DFT results

| Crystal | Space group | System | Method | Remark | Result | experimental value |
|---|---|---|---|---|---|---|
| ordered Sc0.5Al0.5N | Pm | Ge_Al defect (site 3 of 4), 1-in-8 replacement | HSE06 | - | computed widest gap in the density of states around E_F 3.441 eV; computed gap between the highest occupied and lowest unoccupied levels 0.000 eV | - |
| delta-GaSe | P6_3mc | Cd_Ga defect (site 2 of 4), dopant: Cd, 12.5% | HSE06+D3(BJ) | doubtful: the moment doesn't fit the electron count, so bands are partly filled on this k-mesh | computed widest gap in the density of states around E_F 1.077 eV; computed gap between the highest occupied and lowest unoccupied levels 0.000 eV; total magnetic moment per cell 0.625 Bohr magnetons; largest local magnetic moment (spin contribution) 0.247 Bohr magnetons | GaSe (P63mc): band gap 3.0 eV (film, 2 layers, 77 K, scanning tunnelling spectroscopy) |
| MoS3SeW | P-6m2 | vanadium on the tungsten site (site 2 of 2), 1-in-6 replacement | HSE06+D3(BJ) | - | computed widest gap in the density of states around E_F 0.317 eV; computed gap between the highest occupied and lowest unoccupied levels 0.000 eV | - |
| Bi6MoO12 | R-3 | - | AK13 | - | computed widest gap in the density of states around E_F 2.200 eV; computed gap between the highest occupied and lowest unoccupied levels 2.200 eV | - |
| O6OsSr2 | P-3 | neutral O_i defect, 27 atoms/cell | HSE06 | - | computed widest gap in the density of states around E_F 1.268 eV; computed gap between the highest occupied and lowest unoccupied levels 1.268 eV | - |
| ε-FeSi | - | - | PBE0 | - | computed widest gap in the density of states around E_F 2.246 eV; computed gap between the highest occupied and lowest unoccupied levels 2.246 eV | band gap 0.06 eV (B20 cubic chiral, single crystal, electrical resistivity) |
| Cl6Cu2Te | - | isolated sheet | HSE12s | - | computed widest gap in the density of states around E_F 2.794 eV; computed gap between the highest occupied and lowest unoccupied levels 2.794 eV | - |
| Al2As6Ga5P | I-4m2 | Sn_As defect (site 2 of 3), 1-in-12 replacement | r2SCAN+D3(BJ) | - | computed widest gap in the density of states around E_F 0.854 eV; computed gap between the highest occupied and lowest unoccupied levels 0.000 eV | - |
| Ba2Bi2Se5 | P-3m1 | As_Se defect (next to 3 Bi), 1-in-20 replacement | DD-RSH-CAM | doubtful | computed widest gap in the density of states around E_F 0.539 eV | - |
| O2Sc | C2/m | - | B3LYP | - | computed widest gap in the density of states around E_F 5.532 eV; computed gap between the highest occupied and lowest unoccupied levels 5.532 eV | - |
| KScTl2I6 | R3 | Br substituting for I (site 1 of 2), 1 in 18 | HSE06 | - | computed widest gap in the density of states around E_F 3.413 eV; computed gap between the highest occupied and lowest unoccupied levels 3.413 eV | - |
| Ca2GeSnTe4 | P2/m | Pb_Sn defect, 1-in-4 replacement | r2SCAN+rVV10 | - | computed widest gap in the density of states around E_F 1.355 eV; computed gap between the highest occupied and lowest unoccupied levels 1.355 eV | - |